First-principles data

WPtNi2Ge2 in P4mm was studied in HSE06 hybrid DFT, where its average volume per atom equals 13 Å³ per atom. Within DFT (PBEsol), Co2AlSn in Cmcm is found to have an average volume per atom of 13 Å³ per atom. Within rMS-RPBEl, In3Ga2BSb6 in P3m1 is found to have an average volume per atom of 31 Å³ per atom. TaNb2Mo13 in P4/mmm was studied in r2SCAN+SOC, where its average volume per atom equals 16 Å³ per atom. RuPtNiAl in F-43m was studied in HSE06 hybrid DFT, where its average volume per atom equals 13 Å³ per atom. Within DFT-LDA, ordered Ge0.875Si0.125 in Cm is found to have an average volume per atom of 22 Å³ per atom. Within r2SCAN+D3(BJ), C4H12Si in Pnma is found to have an average volume per atom of 9 Å³ per atom. rock-salt ZnO in Fm-3m (-0.75% uniaxial strain along [001]) was studied in LDA+U, where its average volume per atom equals 9 Å³ per atom. Experimentally, unstrained ZnO (P63mc) has a volume of 11.90 Å³/atom (293 K, diffraction). Within rigid-ion Morse (force field), NiTiO3 in R32 (-4.5% biaxial strain in the (0001) plane) (remark: not the ground state) is found to have an average volume per atom of 10 Å³ per atom. As measured, unstrained NiTiO3 (R-3) has a volume of 10.11 Å³/atom (diffraction). ScInO3 in P2/m was studied in MACE-MPA-0 (machine-learned potential), where its average volume per atom equals 21 Å³ per atom. Within r2SCAN meta-GGA, Ti2CrCN2 in Fmm2 is found to have an average volume per atom of 9 Å³ per atom. SrYMg4Ir2 in Amm2 was studied in DFT (PBEsol), where its average volume per atom equals 22 Å³ per atom. Within DFT (PBEsol), BaMgAg in P4/nmm is found to have an average volume per atom of 30 Å³ per atom. Within HSE06 hybrid DFT, scheelite-type SrMoO4 (at 16 GPa) is found to have an average volume per atom of 13 Å³ per atom. Experiment gives SrMoO4 (I41/a) at ambient pressure a volume of 14.64 Å³/atom (298 K, diffraction). Within r2SCAN meta-GGA, Nb5MnIr4 in P4/mmm is found to have an average volume per atom of 16 Å³ per atom. Within BEEF-vdW, Rb2PbCl4 in C2/m is found to have an average volume per atom of 35 Å³ per atom. Ga2Sn4BiAs in Aem2 was studied in PET-OMat-S (machine-learned potential), where its average volume per atom equals 33 Å³ per atom. Ti2CoCuAl4 in R-3m (-0.5% biaxial strain in the (11-20) plane) was studied in DFT (PBEsol), where its average volume per atom equals 14 Å³ per atom. Within PET-MAD-S 1.6 (machine-learned potential), RbCdInI4Br2 in C2 (-0.75% biaxial strain in the (001) plane) is found to have an average volume per atom of 42 Å³ per atom. Within MACE-MPA-0 (machine-learned potential), In2Ga3P5 in Imm2 (+0.8% biaxial strain in the (100) plane) is found to have an average volume per atom of 23 Å³ per atom. Within DFT-LDA, C6H14S5 in C2 (at 3 GPa) is found to have an average volume per atom of 9 Å³ per atom. Nb2N in I4_1/amd was studied in DFT-LDA, where its average volume per atom equals 13 Å³ per atom. Within DFT (PBEsol), GdNi2P2 in I4/mmm is found to have an average volume per atom of 14 Å³ per atom. Ti2Fe2Ir4CoNi3Ga4 in Fmm2 was studied in DFT (PBEsol), where its average volume per atom equals 13 Å³ per atom. Al8Pb in I4/mmm was studied in DFT (PBEsol), where its average volume per atom equals 18 Å³ per atom. Within DFT-LDA, AuCu2Ag in P4/mmm is found to have an average volume per atom of 14 Å³ per atom. Na2InBS4 in I-4 was studied in PET-OMAD-S (machine-learned potential), where its average volume per atom equals 21 Å³ per atom. Within BLYP, Rh4CuAl5 in P4/mmm (-1.2% biaxial strain in the (001) plane) is found to have an average volume per atom of 14 Å³ per atom. Fe5PtPd3Ni in P4mm (-1% biaxial strain in the (100) plane) was studied in SevenNet-l3i5 (machine-learned potential), where its average volume per atom equals 13 Å³ per atom. Pd3Sn7 in Im-3m was studied in mBEEF, where its average volume per atom equals 22 Å³ per atom. CO2 in P4_2/mnm (at 1.5 GPa) was studied in PBEsol+D3, where its average volume per atom equals 12 Å³ per atom. In experiments on CO2 (Pa-3) at ambient pressure, the volume is 14.82 Å³/atom (150 K, diffraction). hexagonal Ni3In (spins ferromagnetic) was studied in OFR2, where its average volume per atom equals 13 Å³ per atom.